NiAs-type VP (P63/mmc): calculated and measured properties

Lattice constant a
- calculated, DFT (LDA): 3.067 Å
- calculated, DFT (PBE): 3.137 Å
- calculated, DFT (PBEsol): 3.085 Å
- measured: 3.18 Å (powder X-ray diffraction)

Lattice constant c
- calculated, DFT (PBEsol): 6.254 Å
- calculated, DFT (LDA): 6.214 Å
- calculated, DFT (PBE): 6.264 Å
- measured: 6.22 Å (powder X-ray diffraction)

Density
- calculated, r2SCAN+rVV10: 4.91 g/cm³
- calculated, DFT (PBE): 5.094 g/cm³
- calculated, optB86b-vdW: 5.15 g/cm³
- calculated, DFT (LDA): 5.374 g/cm³
- calculated, DFT (r2SCAN): 4.86 g/cm³
- calculated, DFT (PBEsol): 5.279 g/cm³
- measured: 4.993 g/cm³ (X-ray)
- measured: 5 g/cm³ (specific gravity)
- measured: 4.7 g/cm³ (NiAs type, 298 K)